r2SCAN+rVV10 run on AlTlLi2 [Fm-3m, #225] finished: E_f = -0.13 eV per atom
PBE run on Pb4Sr3Ba [Cm, #8] finished: cell length a = 10.37 Å, lattice constant b = 9.478 Å, unit-cell parameter c = 6.812 Å, mass per unit volume = 6.590 g/cc, avg. NN distance r_NN = 3.348 Å, lattice parameter β (conventional cell) = 112.3 degrees
LDA run on TiZr3N4 [Pmmm, #47] finished: density of states within about 0.2 eV of the Fermi energy = 0.373 states/eV per atom
MS2 run on Pd2Fe [P-3m1, #164] finished: net spin moment = 1.25 Bohr magnetons per atom
r2SCAN+rVV10 run on ThTi2O6 [C2/c] finished: calculated bandgap energy = 3.68 eV
PBEsol run on indium monoselenide, 2D sheet finished: directional harmonic mean hole mass ⟨1/m_h*⟩⁻¹ = 0.649 mₑ
RPBE run on ZnPtCd2 [P4/mmm, #123] (remark: doubtful: it includes the strain energy of another functional's geometry) finished: E_f = -0.10 eV per atom
r²SCAN run on VZnLi2O4 [P-6m2, #187] (remark: doubtful: it includes the strain energy of another functional's geometry) finished: E_f = -2.20 eV per atom
PBE run on cubic Ag2O [Pn-3m], -0.8% uniaxial strain along [110] finished: energy relative to the unstrained structure = 0.005 meV per atom, uniaxial stress σ (positive in tension) = -0.025 GPa
PBEsol run on NbTa2CN2 [Pm, #6] finished: E_f = -1.01 eV per atom
r²SCAN run on beta-TaNO, uniaxial strain ε = -3.6% along [001] finished: V/N = 10.5 Å³/atom [experimental value: unstrained TaNO (P21/c): volume = 10.66 Å³/atom (diffraction)]
LDA run on Sn2HfSSe5, 2D sheet, biaxially strained in plane by +0.75% finished: ionization energy = 6.01 eV
PBE run on GaIn3P4 [P-43m, #215] finished: E_f = -0.26 eV per atom
LDA run on carbon dioxide [I-4m2, #119] finished: V/N = 7.8 Å³/atom [experimental value: CO2 (Pa-3): volume = 14.82 Å³/atom (150 K, diffraction)]
PBEsol run on anatase HfO2 [I41/amd] finished: calculated bandgap energy = 4.31 eV [experimental value: HfO2 (phase not stated): band gap = 5.5 eV (bulk)]
EAM (force field) run on NiPdCo2 [Cmmm, #65] finished: V/N = 12.2 Å³/atom
r²SCAN run on ZrHfSiGeTe8, 2D sheet, uniaxially strained by +2% along a shortest lattice vector, transverse dimensions unchanged (remark: doubtful) finished: ionization energy = 5.09 eV
r²SCAN run on In3Au [Pm-3n, #223], keeping the AuTl3 lattice finished: avg. NN distance r_NN = 3.086 Å, average In-site bond length (14 nearest neighbors) = 3.483 Å
r2SCAN+D3(BJ) run on t-tellurium, +1.6% (0001) biaxial strain finished: energy relative to the unstrained structure = 1.186 meV per atom, mean in-plane stress (negative in compression) = 0.365 GPa
PBEsol run on aluminum nitride [P63/mmc, #194], uniaxial strain ε = +1.5% along [11-20] finished: directional harmonic mean hole mass ⟨1/m_h*⟩⁻¹ = 0.670 mₑ, energy relative to the unstrained structure = 3.063 meV per atom, uniaxial stress σ (positive in tension) = 7.698 GPa
MACE-MPA-0 (machine-learned potential) run on SnSi2CGe2 [Imm2, #44], +3.6% (100) biaxial strain finished: energy relative to the unstrained structure = 19.68 meV per atom, mean in-plane stress (negative in compression) = 4.285 GPa
PBEsol run on ZnPd5Se [P4/mmm, #123] finished: E_f = -0.33 eV per atom
rev-vdW-DF2 run on BN [Fmm2], +1.5% biaxial strain in the (010) plane finished: V/N = 9.2 Å³/atom [experimental value: unstrained BN (F-43m): volume = 5.91 Å³/atom (diffraction)]
r²SCAN run on Mg2Co3Ni3C2 [P4mm] finished: density of states within about 0.2 eV of the Fermi energy = 0.647 states/eV per atom, energy relative to the Pmmm ordering = 5.066 meV per atom